DFT results

Within SG4, MgYScIn in F$\bar{4}$3m is found to have an energy of formation of -0.35 eV/atom.

MnFeNiGa in F$\bar{4}$3m (pressure: 2.5 GPa) was studied in r²SCAN, where its lattice constant a equals 5.693 Å, its density equals 8.613 g/cm³, its mean distance to the nearest neighbour equals 2.465 Å, its shortest distance from Mn to its first shell of neighbours equals 2.465 Å, its longest distance from Mn to its first shell of neighbours equals 2.465 Å and its change in volume equals -1.328 %. When MnFeNiGa (F-43m) at ambient pressure is measured, a = 5.799 Å (powder X-ray diffraction).

Within r²SCAN, Nb$_3$TiCN$_2$ in Imm2 is found to have a volume of 11.9 Å³/atom.

Al$_4$Sb$_3$As in P2$_1$ was studied in GGA-PBEsol, where its transverse speed of sound in a polycrystal equals 2.661 km/s and its elastic Debye temperature equals 301.4 K.